Calculated properties

In experiments on Fe2AlB2 (Cmmm), the volume is 9.28 Å³/atom (diffraction). Fe2AlB2 (Cmmm) was studied in DFT-PBE, where its V/N equals 9.2 Å^3/atom.